## hexagonal CSi3 in P-6m2
r²SCAN+rVV10 results
average volume per atom: 14.7 Å3/atom

## orthorhombic GaAl3N2Sb2 in Cmm2
MACE-MPA-0 (machine-learned potential) results
average volume per atom: 19.0 Å3/atom

## monoclinic Zr3NbPd8 in C2/m
BEEF-vdW results
average volume per atom: 17.4 Å3/atom

## rhombohedral ZrTi4VN6 in R3
HISS results
average volume per atom: 9.5 Å3/atom

## monoclinic LuSbO4 in P2/c
DFT-r2SCAN results
average volume per atom: 12.5 Å3/atom

## kotulskite (PdTe) in P63/mmc, -1.5% uniaxial strain along [0001]
DFT-HSE06 results
average volume per atom: 21.2 Å3/atom
expt.: unstrained PdTe (P63/mmc): volume = 21.17 Å³/atom (diffraction)

## orthorhombic PdNiGe2 in Pmc2_1
DFT-PBEsol results
average volume per atom: 14.5 Å3/atom

## rhombohedral calcium nitride hydride in R3m
DFT (LDA) results
average volume per atom: 15.2 Å3/atom
expt.: Ca2NH (Fd-3m): volume = 16.28 Å³/atom (293 K, diffraction)

## LaRu2AsP in I4mm
SCAN results
average volume per atom: 18.2 Å3/atom

## monoclinic K2GeSeTe in P2_1/m
HISS results
average volume per atom: 36.5 Å3/atom

## Mg4ZnS5 in R3m
SevenNet-l3i5 (machine-learned potential) results
average volume per atom: 22.5 Å3/atom

## Y3CuNi2 in P4/mmm
DFT-PBEsol results
average volume per atom: 19.0 Å3/atom

## orthorhombic In3Ga2P4As in Imm2, -1% isotropic strain within the (001) plane
DFT-r2SCAN results
average volume per atom: 23.7 Å3/atom

## Ru3Ir2Ag in P3m1
r²SCAN+rVV10 results
average volume per atom: 14.2 Å3/atom

## In4AlAsN2Sb2 in Cm
DFT-PBEsol results
average volume per atom: 22.9 Å3/atom

## tetragonal yttrium niobate
SevenNet-l3i5 (machine-learned potential) results
average volume per atom: 12.9 Å3/atom
expt.: YNbO4 (C2/c): volume = 12.36 Å³/atom (diffraction)

## RbAuSeS2 in C2/c
DFT-PBEsol results
average volume per atom: 26.9 Å3/atom

## monoclinic Sr2SnGe2 in P2/m
PET-OMat-S (machine-learned potential) results
average volume per atom: 28.8 Å3/atom

## L10 VRh
revTPSS results
average volume per atom: 13.3 Å3/atom
expt.: volume = 13.58 Å³/atom (diffraction)

## rhombohedral Mg2Zn3Se4Te in R3m
DFT-r2SCAN results
average volume per atom: 25.4 Å3/atom

## orthorhombic InAl3P3As in Pmm2, -0.75% isotropic strain within the (001) plane
DFT-PBEsol results
average volume per atom: 22.0 Å3/atom

## Fe6Ni3SiGe2 in Imm2
DFT-PBEsol results
average volume per atom: 11.2 Å3/atom

## tetra-auricupride (AuCu), -1% [100] uniaxial strain
r²SCAN+SOC results
average volume per atom: 14.4 Å3/atom
expt.: unstrained AuCu (P4/mmm): volume = 14.39 Å³/atom (diffraction)

## monoclinic ZnAsP in C2
DFT-HSE06 results
average volume per atom: 20.1 Å3/atom